Simulation summary

formula; space group; case; experiment; method; remark; result
TaIrCu4; F-43m; -; -; HSE06; doubtful: it includes the strain energy of another functional's geometry; formation energy -0.1 eV atom⁻¹
ordered Ga0.75Al0.25As; Amm2, orthorhombic; -; -; LDA; -; volume per atom 22 A^3/atom
CrBiO4; C2/c; -; -; mBEEF; doubtful: it includes the strain energy of another functional's geometry; formation energy -1.6 eV atom⁻¹
NbGaO4; I-4, tetragonal; -; -; HSE06; -; computed bandgap energy 6.6 eV
ordered Hf0.25Zr0.75Se1.5Te0.5; P3m1, trigonal; (0001) plane strained biaxially by +0.75%; -; HSE06+D3(BJ); -; "density of states within about 0.4 eV of the Fermi energy 0.138 states/eV per atom; ΔE vs. the undeformed cell 1.010 meV per atom; average of the two in-plane principal stresses (tension taken as positive) 0.893 GPa"
wolframite-type WMgO4; -; (001) plane strained biaxially by -0.8%; -; r2SCAN; -; "longest Mg–neighbour distance in the first coordination sphere 2.134 angstrom; strain component in the direction normal to (001) 0.543 %"
cubic perovskite FeSrO3; -; -; FeSrO3 (Pm-3m): band gap 0.0 eV (film, ellipsometry); M06-SX; -; computed bandgap energy 0.0 eV
In4P3Te; Pm-3m, cubic; -; -; LDA; -; formation energy 0.0 eV atom⁻¹